Calculated properties

TASK gives a neutral Se-on-Si antisite in Ba2SiSe5 (space group Cm) (32-atom cell) (remark: doubtful: the cell, or its vacuum, may be too small for this result) a computed widest gap near the Fermi level of 0.267 eV and a computed gap between filled and empty levels of 0.000 eV.
HISS gives the (001) surface of Sr2AlO4 (space group I4/mmm) (6.2 Å film) a density of states within about 0.2 eV of the Fermi level of 0.721 states/eV per atom.
r2SCAN meta-GGA gives Fe6ZnGe (space group P4/mmm, no. 123) a computed band gap of 0.00 eV.
WC gives the (001) surface of Li2O (space group Pnma) (14.6 Å film) (remark: doubtful: it includes the strain energy of another functional's geometry) a surface energy of 0.68 J/m2.
mBEEF predicts that a free-standing 2D crystal of VS2 (space group Cmce, no. 64) (thickness of 4 layers) has a net magnetic moment of 0.33 μB/atom.
r2SCAN meta-GGA gives a neutral O vacancy (next to 1 Cd and 3 Sc) in Sc4CdZnO8 (space group F-43m) (28-atom cell) a mean outward shift of the defect site's first shell of neighbours of -0.088 Å and a largest shift of a host atom of 0.576 Å.
r2SCAN+rVV10 predicts that a substitutional Zr impurity at the Nb site (Zr_Nb) (site 2 of 3) in Nb5Cr (space group Cmmm, no. 65) (doped with 5% zirconium) has a density of states within about 0.4 eV of the Fermi level of 1.208 states/eV per atom.
MS1 gives the (100) surface of UNCl (space group P4/nmm, no. 129) (film thickness 3.8 Å) an electron affinity of 3.59 eV.
DFT (PBEsol) gives Ru5Ni3 (space group P-6m2, no. 187) a formation energy of 0.11 eV/atom.
GLLB-SC gives Sn2Ge2SSe3 (space group Cm) a computed band gap of 0.45 eV.
GAM predicts that a film with its surfaces parallel to the (001) planes of Ir2O2F3 (around 11 Å in thickness, indices relative to the ordered structure's axes, outermost F exchanged for Br) (remark: doubtful: the cells may be in different spin or electronic states, so their differences needn't come from the stated change) has a density of states within about 0.2 eV of the Fermi level of 0.475 states/eV per atom.
HSE06 hybrid DFT gives the (11-20) surface of Nb2AuC (space group R3m, no. 160) (film thickness 9.4 Å) a density of states within about 0.2 eV of the Fermi level of 0.437 states/eV per atom.
GAM gives the (110) surface of Fr2Se (space group Fm-3m) (8.9 Å film) a surface energy of 0.17 J/m2.
rev-vdW-DF2 gives a free-standing 2D crystal of tungstenite (WS2) (space group P6_3/mmc, no. 194) (thickness of 2 layers) a computed smallest direct gap of 1.852 eV. As measured, WS2 (P63/mmc) has a smallest direct gap of 1.97 eV (roughly, as the A exciton's energy, at an unstated temperature, by spectroscopic ellipsometry, on exfoliated multilayer flakes).
SevenNet-0 (machine-learned potential) predicts that a substitutional Al impurity at the Nb site (Al_Nb) in A15 Nb3Ir (1 of 24 replaced) has a substitution energy of -0.18 eV.
LDA+U predicts that the (010) surface of K2VCl3F (space group Immm, no. 71) (film thickness 7.3 Å) (remark: not the ground state) has a largest spin moment on one atom of 2.820 μB.